ordered Sn₀.₂₅Ge₀.₇₅S [#6] | LDA | harmonic mean of the directional hole effective masses 0.431 mₑ
ZrTiNbN3 [I4mm] | PBE | length of lattice vector a 3.137 Å | c 13.33 Å | theoretical density 6.936 g/cm³ | mean nearest-neighbour (NN) spacing 2.149 Å | min. Nb–1NN distance 2.136 Å | first-shell Nb bond distance (max.) 2.356 Å
cubic zirconium(IV) oxide [#225] | GW (G0W0@PBE) | theoretical Eg (direct) 5.194 eV [observed: ZrO2 (monoclinic, P21/c): smallest direct gap = 5.3 eV (electron energy loss spectroscopy)]
double perovskite strontium magnesium molybdenum oxide [#87] | PBE | mean atomic volume 13 Å3/atom [observed: Sr2MgMoO6 (P-1): volume = 12.27 Å³/atom (diffraction)]
AgPd6AuSn4 [C2/m] | PET-OMAD-S (machine-learned potential) | ΔEf -0.4 eV atom⁻¹
CaSn₃O₄ [#8] | vdW-DF-cx | conduction-band effective mass 0.69 mₑ
TlBiS₂ (thallium bismuth disulfide) [#166] | revPBE | mean atomic volume 29 Å3/atom [observed: volume = 26.59 Å³/atom (295 K, diffraction)]
PdAg5Sn2 [Pmm2] | PET-OMat-S (machine-learned potential) | mean atomic volume 19 Å3/atom
Pb₂HfZrO₆ [#123], at 2 GPa | PBEsol | length of lattice vector a 4.109 Å | c 8.221 Å | theoretical density 9.331 g/cm³ | mean nearest-neighbour (NN) spacing 2.220 Å | min. Zr–1NN distance 2.055 Å | first-shell Zr bond distance (max.) 2.069 Å
HfRe [P-6m2], on the lattice of HfMn | PBE | mean nearest-neighbour (NN) spacing 2.835 Å | mean bond length between the Re site and its 12 nearest neighbours 2.943 Å
InLiO [#123], -0.8% biaxial strain in the (110) plane | PET-MAD-S 1.6 (machine-learned potential) | lowest zone-centre optic mode frequency (negative when imaginary) 144.2 cm-1
W₂TiRuO₈ [#6], +1% biaxial strain in the (001) plane | PBE | density of electronic states g(E) within roughly 0.4 eV on either side of the Fermi level 0.428 states/eV per atom | E(ε) − E(0) 1.909 meV/atom | average in-plane stress (σxx + σyy)/2 (tensile > 0) 2.647 GPa
LiTi₃S₆ [#164] | GFN1-xTB (tight binding) (remark: doubtful: it relaxed to a cell whose proportions differ from the given one's by over 8%) | mean atomic volume 16 Å3/atom
Ta2NbN3 [R32] | r2SCAN | mean atomic volume 11 Å3/atom
In₄GaBN₆ [#8] | PBEsol | mean atomic volume 13 Å3/atom
ordered Hf₀.₅Zr₀.₅N [#187], +1.6% biaxial strain in the (0001) plane | PBE (remark: doubtful) | average band velocity magnitude at EF 4.728 10⁵ m/s
ordered SiS₀.₂₅Se₁.₇₅ [#5] | PBE | theoretical Eg (direct) 2.510 eV
FeCoPtNi [Pm], -2.25% uniaxial strain along [100], other dimensions held | PBEsol | mean nearest-neighbour (NN) spacing 2.458 Å | min. Co–1NN distance 2.430 Å | first-shell Co bond distance (max.) 2.882 Å
ordered Ga₀.₅Al₀.₅N [#160], R3m order with 12% unlike pairs | r2SCAN+rVV10 (remark: doubtful: it includes the strain energy of another functional's geometry) | energy relative to the R3m ordering with 38% unlike pairs 1.316 meV/atom
MnCoB₂P₂ [#6] | PBEsol | mean bond length between the Co site and its 3 nearest neighbours 2.086 Å
W₂MoIrO₈ [#35] | PBEsol | density of electronic states g(E) within roughly 0.4 eV on either side of the Fermi level 0.513 states/eV per atom
Li₆TaNbO₁₆ [#5] | HSE06@PBE | theoretical E_gap 4.6 eV
CuAu-ordered GaSb₀.₅As₀.₅ [#115], +1.5% biaxial strain in the (100) plane | PET-OMAD-S+D3(BJ) (machine-learned potential) (remark: without LO-TO splitting) | highest Γ-point phonon frequency 244 cm-1
CaCd₂PSb [#156] | PBEsol | C44 23.90 GPa
ordered In₀.₅Ga₁.₅O₃ [#8], -2.4% biaxial strain in the (100) plane | PBEsol | first-shell Ga bond distance (max.) 2.088 Å | relative change in the (100) interplanar spacing -0.012 %
MgZn₅S₅Te [#156] | PBE | theoretical density 4.000 g/cm³ | mean nearest-neighbour (NN) spacing 2.398 Å | length of lattice vector a 3.948 Å | c 19.66 Å | mean bond length between the Mg site and its 4 nearest neighbours 2.619 Å
Au₃Cd₃AlAs [#25] | PBEsol | mean atomic volume 18 Å3/atom
MnNi3O4 [P2/m], +1% biaxial strain in the (001) plane | PBEsol | mean atomic volume 9 Å3/atom
W₂ZnAl [#123] | SevenNet-l3i5 (machine-learned potential) | B0 205 GPa
Ir7Ni [C2/m], +2.4% biaxial strain in the (100) plane | PET-OMat-S (machine-learned potential) | E(ε) − E(0) 30.73 meV/atom | average in-plane stress (σxx + σyy)/2 (tensile > 0) 13.74 GPa
CrNbO₄ (chromium orthoniobate) [#65], spins alternating (110) planes | PBE | largest atomic spin magnetic moment 2.314 μ_B | ΔE vs. ferromagnetic start -9.05 meV per Cr atom
Mg₂SiO₄ (dimagnesium silicate) [#139] | PBE | mean atomic volume 9 Å3/atom [observed: Mg2SiO4 (Pnma): volume = 10.37 Å³/atom (295 K, diffraction)]